First-principles data

Formula	Symmetry	System	Method	Remark	Result	measured
Ga3S4	Pnnm	-	r²SCAN	-	ΔE$_f$ -0.8 eV atom⁻¹	-
NaSrAs	P-62m	-	r2SCAN+rVV10	-	lowest zone-center optical phonon frequency 90 cm-1; highest vibrational frequency 221 cm-1	-
LaMg3	Fm-3m	-	r²SCAN	-	calculated VBM–CBM gap 0.0 eV	band gap 0 eV (a metal, no gap)
MgHgCl3	Immm	-	r2SCAN+rVV10	-	ΔE$_f$ -1.5 eV atom⁻¹	-
strontium copper silicide (SrCuSi)	No. 194	-	r²SCAN	-	atomic volume 23 Å³/atom	-
terbium palladium phosphide (TbPdP)	No. 194	-	r²SCAN	-	crystal density 8.70 g/cm³; E$_{hull}$ (compound itself excluded from the hull) 6 meV/atom; DOS(E$_F$) 0.30 per eV per atom	-
HfZrO$_2$Se$_2$	No. 160	-	r²SCAN	-	ΔE$_f$ -2.6 eV atom⁻¹	-
α-LaB$_3$O$_6$	-	-	r²SCAN	without LO-TO splitting	highest optical phonon frequency at Γ 1417 cm-1	-
sodium zinc germanide (NaZn$_2$Ge$_2$)	No. 139	-	GGA-PBE	-	magnetization M 0.0 μB/atom	-
Au$_2$InAl$_2$ intermetallic	No. 139	-	r²SCAN	-	crystal density 9.60 g/cm³; E$_{hull}$ (compound itself excluded from the hull) 143 meV/atom; cohesive energy of the solid 3.54 eV atom⁻¹; DOS(E$_F$) 0.40 per eV per atom	-
ZrGeO4	I41/amd	window: 700 1400	GGA-PBEsol	-	wavenumber of the most intense Raman band in the 700–1400 cm⁻¹ region 881 cm-1; Raman scattering efficiency of the strongest peak in the 700–1400 cm⁻¹ range 169.4 10⁻⁹ per cm and steradian; total Raman dS/dΩ (non-LO modes, 700–1400 cm⁻¹) 349.7 10⁻⁹ per cm and steradian; peak area of the strongest Raman mode in the 700–1400 cm⁻¹ region normalized to the area of the entire spectrum 20 %; maximum zone-center phonon frequency without the nonanalytic correction 881 cm-1	ZrGeO4 (I41/a): highest zone-centre phonon 802 cm⁻¹ (powder, Raman spectroscopy)
SrGeO$_3$	No. 194	-	r2SCAN, of the electrons alone, at long wavelengths	-	refractive index n 1.935; Δn 0.046	-